DFT results

Task: estimate the DFT-HSE06 result for cubic AuIn2 (space group Fm-3m) (uniaxial strain ∥ [111]: +1.6%).
Answer: density of states N(E) averaged over approximately EF ± 0.2 eV 0.306 states/eV per atom, avg. Fermi velocity vF 13.58 10⁵ m/s and tension-positive uniaxial stress -0.059 GPa

Task: estimate the DFT-r2SCAN result for tetragonal Sc2RuNi (space group P4/mmm) (10 GPa).
Answer: density of states N(E) averaged over approximately EF ± 0.2 eV 0.374 states/eV per atom

Q: What does HSE12s give for orthorhombic Sc6AlN7 (space group Immm)?
A: The theoretical energy gap is 1.30 eV.

Q: What does DFT-r2SCAN give for orthorhombic HfZrB4 (space group Pmmm)?
A: The density of states N(E) averaged over approximately EF ± 0.2 eV is 0.089 states/eV per atom, the Voigt–Reuss–Hill shear modulus is 247.8 GPa, the aggregate Young's modulus Y (VRH) is 560.0 GPa, the νH is 0.130, the polycrystalline longitudinal elastic wave velocity vl is 8.232 km s⁻¹ and the vt (polycrystal) is 5.368 km s⁻¹.
Experimentally, HfZrB4 (alloy, P6/mmm) has a Young's modulus of 528.2 GPa (98% dense, micro-indentation).

Task: estimate the DFT-r2SCAN result for triclinic GaPOS3 (space group P1) (uniaxial strain ∥ [001]: -2.4%).
Answer: longest S bond length in the first coordination shell 2.284 angstrom and ⟨ε⊥⟩ 0.449 %

Q: What does DFT-HSE06 give for cubic Ti3PtN (space group Pm-3m)?
A: The volume is 13.4 Å3/atom.

Task: estimate the DFT-PBEsol result for tetragonal copper(I) tetrabromoaluminate (CuAlBr4) (space group I-4) (fixed CuAlCl4 cell) (remark: without LO-TO splitting).
Answer: ω_max(Γ) 396 cm⁻¹

Q: What does DFT-r2SCAN give for NbRuNiAl (space group I-4m2) (at 2 GPa)?
A: The cell length a is 4.006 angstrom, the cell parameter along the c axis is 6.914 angstrom, the ρ_calc is 8.370 g cm⁻³, the ⟨dNN⟩ is 2.646 angstrom, the distance from nickel to the closest atom in its first coordination shell is 2.646 angstrom and the longest Ni bond length in the first coordination shell is 2.833 angstrom.

Q: What does DFT-HSE06 give for trigonal Mg2Hg2S3Se (space group P3m1)?
A: The E_form is -0.89 eV per atom.

Task: estimate the DFT-PBEsol result for CuNiSb (space group P4/nmm).
Answer: volume 15.0 Å3/atom

Q: What does DFT-PBEsol give for trigonal zinc silicon nitride (ZnSiN2) (space group P3m1) (uniaxial strain ∥ [11-20]: +1.5%) (remark: without LO-TO splitting)?
A: The ω_max(Γ) is 999 cm⁻¹.

Q: What does RPA@r²SCAN give for Y2SiS (space group P4/mmm)?
A: The E_form is -1.61 eV per atom.

Task: estimate the DFT-r2SCAN result for cubic Pt6GaSb (space group Fm-3m).
Answer: ρ_calc 17.95 g cm⁻³, ⟨dNN⟩ 2.814 angstrom, cell length a 7.958 angstrom and mean distance between the gallium site and the 12 closest atoms 2.814 angstrom

Task: estimate the evGW@r²SCAN result for cubic Ba2GaTaO6 (space group Fm-3m).
Answer: theoretical Eg^dir 6.276 eV

Q: What does DFT-PBEsol give for tetragonal ScNi2Ge2 (space group I4/mmm) (fixed ScNi2Si2 cell) (remark: without LO-TO splitting)?
A: The ω_max(Γ) is 338 cm⁻¹.

Task: estimate the DFT-r2SCAN result for tetragonal Sc2Zn (space group I4/mmm).
Answer: intrinsic resistivity at 300 K 68.4 micro-ohm cm

Q: What does DFT-r2SCAN give for hexagonal ScCu3 (space group P6_3/mmc) (fixed ScRh3 cell)?
A: The density of states N(E) averaged over approximately EF ± 0.2 eV is 0.548 states/eV per atom.

Q: What does HISS give for monoclinic Ta3Ge5As (space group C2)?
A: The density of states N(E) averaged over approximately EF ± 0.2 eV is 0.238 states/eV per atom.

Task: estimate the DFT-r2SCAN result for orthorhombic InAlPSb (space group Pmm2) (3 GPa).
Answer: theoretical energy gap 0.69 eV

Q: What does DFT (LDA) give for 2H-YCuO2?
A: The theoretical Eg^dir is 2.815 eV.

Task: estimate the DFT-r2SCAN result for monoclinic KNa2POS3 (space group Cm) (+3% equibiaxial strain in (001)).
Answer: lowest q = 0 optical phonon frequency ν_opt (minus sign if imaginary) 59.52 cm⁻¹, average high-frequency dielectric constant 3.223 and isotropically averaged refractive index n(λ → ∞) 1.795

Q: What does DFT-HSE06 give for orthorhombic Ta2ZrMoC4 (space group Pmmm)?
A: The theoretical energy gap is 0.00 eV.

Task: estimate the PET-MAD-S 1.6 (machine-learned potential) result for trigonal InAl3P3As (space group P3m1).
Answer: E_form -0.59 eV per atom

Q: What does r²SCAN+SOC give for tetragonal YLu5Ru4In2 (space group I4/mmm)?
A: The volume is 20.6 Å3/atom.

Q: What does DFT-r2SCAN give for tetragonal LaTa2Ru3 (space group P4/mmm)?
A: The volume is 17.9 Å3/atom.

Q: What does DFT-r2SCAN give for tetragonal V2Ru3In (space group P4/mmm)?
A: The phonon-limited in-plane resistivity ρab at 300 K is 81.54 micro-ohm cm, the ρph(300 K) along c is 399.8 micro-ohm cm, the dimensionless electron–phonon coupling λel-ph is 1.272 and the electron mean free path at 300 K is 1.902 nm.

Q: What does AM05 give for cubic MnCo2Ge (space group Fm-3m) (10 GPa)?
A: The lowest q = 0 optical phonon frequency ν_opt (minus sign if imaginary) is 245.9 cm⁻¹.

Task: estimate the N12 result for InCu2Bi (space group Pmmn).
Answer: density of states N(E) averaged over approximately EF ± 0.2 eV 0.358 states/eV per atom

Task: estimate the SOGGA11 result for Cu2ZrBi2 (space group P-3m1) (remark: doubtful: it relaxed to a cell whose proportions differ from the given one's by over 8%).
Answer: density of states N(E) averaged over approximately EF ± 0.2 eV 0.530 states/eV per atom, Voigt–Reuss–Hill shear modulus 19.17 GPa, aggregate Young's modulus Y (VRH) 52.56 GPa, elastic tensor component C11 113.0 GPa, elastic tensor component C12 76.54 GPa and elastic tensor component C13 53.16 GPa

Q: What does DFT-r2SCAN give for tetragonal W2IrPt (space group P4/mmm)?
A: The density of states N(E) averaged over approximately EF ± 0.2 eV is 0.536 states/eV per atom, the avg. Fermi velocity vF is 5.020 10⁵ m/s, the intraband plasma frequency ωp (isotropic average) is 5.954 eV, the free-carrier plasma energy in the ab plane is 6.645 eV, the ωp ∥ c is 4.246 eV and the mean ρ0 × λ over crystal directions is 9.533 10⁻¹⁶ Ω m².

Task: estimate the DFT-PBEsol result for Hf3TiN4 (space group P4/mmm).
Answer: theoretical energy gap 0.00 eV

Task: estimate the DFT-HSE06 result for tetragonal LaRhAs (space group I4_1md).
Answer: lowest q = 0 optical phonon frequency ν_opt (minus sign if imaginary) 67.20 cm⁻¹